Simulation summary

When scheelite-type CaMoO4 is calculated with HSE06+BSE, the lowest direct exciton binding energy is 1.371 eV, the excitation energy of the lowest-lying bright excitonic state is 3.811 eV and the refractive index at 589 nm including excitonic effects is 2.108. In the lab, it shows a refractive index of 2 (powellite). We ran r²SCAN+D3(BJ) on γ-Y2Si2O7 (space group No. 14) and found that its mean clamped-ion dielectric constant is 3.088 and its mean long-wavelength refractive index is 1.757. Measurements on Y2Si2O7 (phase not stated) find a refractive index of 1.731 (at 589 nm, least principal value). When Be6Te5O (space group No. 157) is calculated with GGA-PBEsol, the formation enthalpy is -0.58 eV/atom. When MoNAs (space group No. 12) is calculated with r²SCAN, the calculated band-gap energy is 0.00 eV. We ran GGA-PBEsol on Ti2Ta4N3 (space group No. 8) and found that its calculated band-gap energy is 0.00 eV. We ran MACE-MPA-0 (machine-learned potential) on LaPdGeN (space group No. 129) and found that its lowest zone-centre optic mode frequency (negative when imaginary) is 72.10 cm^-1. When Ti2Rh2Co3Ni (space group No. 69) (+1.2% [001] uniaxial strain) is calculated with GGA-PBEsol, the calculated band-gap energy is 0.00 eV. When RbInF2Cl2 (space group No. 123) is calculated with PET-MAD-S 1.6 (machine-learned potential), the K0 is 45 GPa. When MgSnP2O8 (space group No. 12) (biaxially strained by -1% in the (100) plane) is calculated with SevenNet-0 (machine-learned potential), the strain energy is 1.359 meV atom⁻¹ and the mean biaxial stress (tension positive) is -1.864 GPa. When ordered Hf0.5Zr0.5O2 (space group No. 7) (biaxially strained by +1% in the (001) plane) is calculated with GGA-PBEsol, the static dielectric constant κ is 25.3. As measured, Hf0.5Zr0.5O2 (alloy, Pca21) has a static permittivity of 33.66 (at 100 kHz, 12 nm ALD ferroelectric film between TiN electrodes, annealed at 500 °C, from butterfly-shaped voltage sweep, capacitance-voltage). When IrNi (space group R-3m) is calculated with DFT-LDA, the density of states within about 0.2 eV of the Fermi energy is 1.444 states/eV per atom and the average vF is 3.648 10⁵ m/s. When cubic ZnSe (+1.12% shear, axes [110] and [001]) is calculated with GGA-PBEsol (remark: without LO-TO splitting), the ω_max(Γ) is 211 cm^-1. As measured, unstrained ZnSe (zinc blende, F-43m) has a highest zone-centre phonon of 205 cm⁻¹ (powder, 300 K, Raman scattering).